First-principles data

Experimentally, TiNi (P21/m) has a volume of 13.70 Å³/atom (diffraction). We ran EAM (force field) on B33 TiNi [Cmcm] (remark: doubtful: it relaxed to a cell whose proportions differ from the given one's by over 8%) and found that its average volume per atom is 14 A^3/atom. When cubic CsAu [Pm3̄m] (+0.5% (001) biaxial strain) is calculated with rSCAN, the energy difference ΔE with respect to the unstrained lattice is 0.111 meV per atom and the mean in-plane stress σ_∥ (positive = tensile) is 0.115 GPa. When half-Heusler TiNiSi is calculated with DFT-PBEsol (remark: doubtful), the mean electronic dielectric constant ε_∞ is 21.31, the κ_l,avg (300 K) is 36.77 W m⁻¹ K⁻¹, the isotropic average of the lattice thermal conductivity tensor at room temperature in the absence of isotopic disorder is 41.95 W m⁻¹ K⁻¹ and the long-wavelength index of refraction (isotropic average) is 4.617. When LaH2 (Fm-3m) is measured, the plasma energy is 3.88 eV (film, ellipsometry). When fluorite-type LaH₂ (at 5 gigapascals) is calculated with DFT-r2SCAN, the density of states within about 0.2 eV of the Fermi energy is 0.288 states/eV per atom, the average electron speed at the Fermi level is 5.554 10⁵ m/s, the Drude plasma energy ħω_p averaged over directions is 4.156 eV and the mean ρ_0 × λ over crystal directions is 16.53 10⁻¹⁶ Ω m². We ran vdW-DF-cx on trigonal Hf₂ZrCN₂ [P3m1] and found that its density of states within about 0.2 eV of the Fermi energy is 0.269 states/eV per atom. We ran rigid-ion Morse (force field) on MgO [Fm-3m] (+1% biaxial strain in the (110) plane) and found that its energy difference ΔE with respect to the unstrained lattice is 1.982 meV per atom and its mean in-plane stress σ_∥ (positive = tensile) is 3.291 GPa. When unstrained BN (F-43m) is measured, the highest zone-centre phonon is 1054 cm⁻¹. When zinc-blende BN (+3% [110] uniaxial strain) is calculated with DFT-PBEsol (remark: without LO-TO splitting), the highest Γ-point phonon frequency is 1054 cm^-1. We ran MACE-MPA-0 (machine-learned potential) on tetragonal Zr₂Mo₂CN [I4̄m2] and found that its formation energy from the elements is -0.5 eV atom⁻¹. As measured, CuInSe2 (I-42d) has a Poisson's ratio of 0.35 (polycrystal, 295 K, from pulse-echo speeds of sound), a longitudinal speed of sound of 4.143 km/s (polycrystal, 295 K, ultrasonic pulse-echo), a transverse speed of sound of 1.982 km/s (polycrystal, 295 K, ultrasonic pulse-echo) and a Debye temperature of 221.9 K (chalcopyrite). When alpha-CuInSe₂ is calculated with PET-OMAD-S (machine-learned potential), the elastic stiffness coefficient c44 is 29.91 GPa, the isotropic Poisson ratio (VRH) is 0.350, the longitudinal sound velocity v_l (polycrystalline) is 3.871 km/s, the polycrystalline shear wave velocity is 1.857 km/s and the Debye characteristic temperature from elastic data is 215.3 K. When NaNCO [R3m] (+0.5% biaxial strain in the (0001) plane) is calculated with DFT-r2SCAN, the harmonic mean of the directional hole effective masses is 2.348 m₀, the energy difference ΔE with respect to the unstrained lattice is 0.007 meV per atom and the mean in-plane stress σ_∥ (positive = tensile) is 0.236 GPa. When hexagonal TaB₂ (biaxially strained by -3% in the (112̄0) plane, cell otherwise fixed) is calculated with DFT-PBEsol, the density of states within about 0.2 eV of the Fermi energy is 0.291 states/eV per atom, the average electron speed at the Fermi level is 9.493 10⁵ m/s, the Drude plasma energy ħω_p averaged over directions is 9.517 eV, the mean ρ_0 × λ over crystal directions is 5.692 10⁻¹⁶ Ω m², the energy difference ΔE with respect to the unstrained lattice is 42.20 meV per atom and the mean in-plane stress σ_∥ (positive = tensile) is -26.85 GPa. We ran DFT-PBEsol on tetragonal ScAlN₂ [P4/mmm] and found that its Debye characteristic temperature from elastic data is 997.1 K. We ran MACE-MPA-0 (machine-learned potential) on AlBAs2 [P-4m2] (+1% uniaxial strain along [100], other dimensions held) and found that its energy difference ΔE with respect to the unstrained lattice is 0.773 meV per atom and its uniaxial stress (tension positive) is 1.339 GPa. As measured, ZnO (F-43m) has a band gap of 3.27 eV (zinc blende). We ran DFT-PBEsol on zinc-blende ZnO and found that its calculated E_g (direct) is 0.617 eV. Experimentally, unstrained ZnTe (zinc blende, F-43m) has a highest zone-centre phonon of 177 cm⁻¹ (single crystal, 300 K, off-resonance Raman). When ZnTe [F-43m] (-0.8% biaxial strain in the (001) plane) is calculated with DFT-PBEsol (remark: without LO-TO splitting), the highest Γ-point phonon frequency is 189 cm^-1. When Ir (Fm-3m) is measured, the bulk modulus is 355 GPa (fcc, 300 K). When Ir is calculated with DFT-r2SCAN, the bulk modulus K is 378 GPa.